DFT results

1. Zr5TaSb2 in I4/mcm, No. 140: r²SCAN atomic volume 22 A^3/atom
2. C22H4F8O2 in P-1: r²SCAN+rVV10 atomic volume 10 A^3/atom; vs measured: volume = 11.08 Å³/atom (296 K, diffraction)
3. Rb3Nd2HoTe6 in C2/m: r²SCAN+rVV10 atomic volume 38 A^3/atom
4. Ni2Fe3Ti(PO4)6 in R3: r²SCAN+U atomic volume 12 A^3/atom
5. Sr3GaN3 in P63/m: r²SCAN atomic volume 19 A^3/atom; vs measured: volume = 19.25 Å³/atom (235 K, diffraction)
6. C15H17NO5S2 in P21: r²SCAN+rVV10 atomic volume 10 A^3/atom
7. AcP2O6Cl in C2/c, No. 15: r²SCAN atomic volume 15 A^3/atom
8. K3PaSi2O8 in P-3m1, No. 164: r²SCAN atomic volume 16 A^3/atom
9. Rb2NaInI4 in P2/m, No. 10: r²SCAN+rVV10 atomic volume 43 A^3/atom
10. EuRu2Si2 in I4/mmm, No. 139: r²SCAN atomic volume 17 A^3/atom
11. CaMnPa2O8 in Cmmm: r²SCAN atomic volume 14 A^3/atom
12. Mg2Ni9P3 in C2/c, No. 15: r²SCAN atomic volume 11 A^3/atom
13. La2GeS5 in Pbam, No. 55: r²SCAN atomic volume 22 A^3/atom; vs measured: La2GeS5 (P21/c): volume = 23.47 Å³/atom (diffraction)
14. MgRuPtAl in F-43m, No. 216: r²SCAN atomic volume 14 A^3/atom
15. HgTiVI6 in P312, No. 149: r²SCAN+U+rVV10 atomic volume 39 A^3/atom
16. C26H20O4 in P-1, No. 2: r²SCAN+rVV10 atomic volume 9 A^3/atom
17. Mg2Rh3Ga in Cmmm, No. 65: r²SCAN atomic volume 14 A^3/atom
18. Mg3FePt4 in P4/mmm: r²SCAN atomic volume 15 A^3/atom
19. RhPd2 in I4/mmm, No. 139: r²SCAN atomic volume 15 A^3/atom
20. SmPd2Ga in Pnma: r²SCAN atomic volume 19 A^3/atom
21. SbPO4 in Pnma, No. 62: r²SCAN+rVV10 atomic volume 13 A^3/atom
22. CrNb2O6 in P4_2/mnm, No. 136: r²SCAN+U atomic volume 11 A^3/atom
23. HfNbRh6 in P4/mmm, No. 123: r²SCAN atomic volume 15 A^3/atom
24. C16H11FeNO5S2 in P-1, No. 2: r²SCAN+rVV10 atomic volume 11 A^3/atom